First-principles data

Task: estimate the r2SCAN result for PtSnO4 (P2/m) (temperature: 300).
Answer: c-axis κ_lat at room temperature from first-principles Boltzmann transport (r²SCAN) 22.28 W m⁻¹ K⁻¹

Q: What does r²SCAN+U give for AlWO4 (C2/m)?
A: The volume is 9.9 Å3/atom.
Measurements on AlWO4 (C2/m) find a volume of 9.78 Å³/atom (diffraction).

Task: estimate the a calculation of effective masses (r²SCAN on HSE06's structure, without spin-orbit coupling) result for ordered ZnTe0.25S0.75 (R3m) (remark: or more).
Answer: hole effective mass in the heaviest direction 50 m₀

Task: estimate the r²SCAN+U result for copper monofluorophosphate (P-1).
Answer: modulus of rigidity 18 GPa and Young's modulus 47 GPa

Q: What does strained cells' stresses (r²SCAN) give for LuZnGaO4 (R3m)?
A: The input longitudinal modulus for the AMSET calculation is 263 GPa.

Q: What does ensemble Monte Carlo (on r²SCAN's valleys corrected by HSE06, with an input set by hand) give for MgZnSe2 (Pmn21) (bands: hse06, direction: fastest, kelvin: 300, field: 100, length: 50, height: 0.17) (remark: with an input chosen by hand)?
A: The maximum of the electron velocity–field curve is 1.07 10⁷ cm/s, the field required for 90% of maximum electron velocity is 26 kV/cm, the percentage fall in electron velocity from its maximum on doubling the field is 7 %, the electron drift velocity v_d at E = 100 kV/cm is 1.00 10⁷ cm/s, the electron ⟨E⟩ at 100 kV/cm is 0.257 eV and the transient electron drift velocity averaged over the initial 50 nm at 100 kV/cm is 1.65 10⁷ cm/s.

Task: estimate the r2SCAN result for V13Re2 (P-1).
Answer: modulus of rigidity 55 GPa and Young's modulus 150 GPa

Task: estimate the r2SCAN result for a (10-1)-oriented HfZr4O surface (C2/c).
Answer: work function φ 3.37 eV

Q: What does r2SCAN give for a (11-20)-oriented Zr6CoGa2 surface (P-62m)?
A: The specific surface energy is 1.68 J/m2.

Task: estimate the r2SCAN result for MnGaSn (I4/mmm) (remark: the magnetic order is undecided).
Answer: total magnetic moment per atom 0.00 μB per atom

Task: estimate the AMSET without the carriers' screening of phonons (r²SCAN's bands fitted to HSE06's, with spin-orbit coupling) result for stannite Cu2ZnSiTe4.
Answer: thermoelectric power from AMSET for 10¹⁹ holes/cm³ at 900 K 396 uV/K and hole POP scattering rate at 900 K (undoped crystal) 39.7 per ps

Q: What does HSE06+D3 give for BiAs3Te6 (R3m)?
A: The volume is 27.5 Å3/atom.

Task: estimate the r2SCAN result for enstatite (magnesium metasilicate).
Answer: modulus of rigidity 79 GPa and Young's modulus 191 GPa
Experiment gives it a shear modulus of 76 GPa (enstatite, 298 K, polycrystalline average). Experiment gives MgSiO3 (phase not stated) a Young's modulus of 90 GPa (ceramic).

Task: estimate the r2SCAN result for a (20-23)-oriented NbSn surface (P63/mmc) (remark: perhaps lowered by a distortion).
Answer: specific surface energy 0.68 J/m2

Task: estimate the fully quasi-harmonic phonons in HSE06 (with r²SCAN's k-mesh correction) result for zinc-blende ZnS (F-43m).
Answer: full-QHA orientation-averaged linear expansion coefficient α_L at room temperature with the HSE06 hybrid functional 7.4 ppm/°C
In the lab, it shows a linear thermal expansion coefficient of 6.8 10⁻⁶/K (sphalerite).

Task: estimate the r2SCAN result for beta-Gd2B4O9.
Answer: ΔH_f -3.07 eV/atom

Q: What does r²SCAN's bands fitted to HSE06's (with spin-orbit coupling) give for chalcopyrite AgGaSe2 (I-42d)?
A: The input bandgap (HSE06+SOC) is 1.41 eV.

Task: estimate the r2SCAN result for TcRu3 (P63/mmc).
Answer: rms Fermi velocity 5.27 10⁵ m/s, plasma frequency ω_p along a 6.04 eV, ω_p,b 6.04 eV and c-axis plasma energy ħω_p 6.97 eV

Q: What does G0W0@r²SCAN give for Ti2Ge3 (Cmce)?
A: The τ_e at 2 eV (G₀W₀) is 6.9 fs, the G₀W₀ IMFP for 2 eV electrons is 1.2 nm, the G₀W₀ IMFP for 5 eV electrons is 0.4 nm, the τ_h at 2 eV (G₀W₀) is 6.1 fs and the inelastic scattering length of holes at 2 eV in the G0W0 approximation is 1.8 nm.

Q: What does r²SCAN+rVV10 give for a (001)-oriented copper tungsten selenide surface (I-42m)?
A: The specific surface energy is 0.17 J/m2.

Task: estimate the r2SCAN result for ScFe6Ge6 (P6/mmm).
Answer: maximum magnetic moment on an individual atom 2.51 μ_B, μ_0M 0.00 T, abs(P(E_F)) 0.00 % and FM stabilisation energy against the most favourable competing order -24 meV per magnetic atom
Measurements on it find an ordered moment of 1.52 μB (for Fe, 2 K, powder neutron diffraction).

Q: What does r2SCAN give for Pd5Ag2Sb (I4/mmm)?
A: The modulus of rigidity is 41 GPa and the Young's modulus is 111 GPa.

Task: estimate the r2SCAN result for Na5TaO5 (C2/c).
Answer: ΔH_f -2.20 eV/atom

Q: What does PBEsol, for the best-conducting or the mean polarisation give for KBa4O5 (Immm) (wavelength: 633, thickness: 10)?
A: The lowest plasmon energy for the most conductive or the average polarisation is 1.39 eV.

Task: estimate the r2SCAN result for Mg2Ag5Cd5 (C2/m).
Answer: modulus of rigidity 18 GPa and Young's modulus 49 GPa

Q: What does r2SCAN give for CuGaSeS (Cc)?
A: The incompressibility is 77 GPa.

Task: estimate the an independent-particle absorption spectrum (r²SCAN, shifted to HSE06's gap) result for Zn2GeO4 (R-3).
Answer: calculated optical absorption edge minus bandgap 0.07 eV, Δn(589 nm) 0.024 and refractive index at a wavelength of 589 nm 1.77
Measurements on it find a refractive index of 1.769 (at 589 nm, middle principal value).

Q: What does r2SCAN give for Li4BiFeTe2O12 (P1)?
A: The total magnetic moment per atom is 0.00 μB per atom.

Q: What does r2SCAN give for Cu2MgGeSe4 (Pmn21)?
A: The optical dielectric constant calculated with r2SCAN is 8.76.

Task: estimate the r²SCAN+U result for ferric arsenate (Imma).
Answer: incompressibility 95 GPa

Q: What does a symmetry test for polarity (on r²SCAN+rVV10's structure) give for zinc telluride?
A: The intrinsic ferroelectric switching field E_sw is 0 MV/cm.

Q: What does r²SCAN+rVV10 give for IrP3O9 (P-1)?
A: The modulus of rigidity is 31 GPa and the Young's modulus is 67 GPa.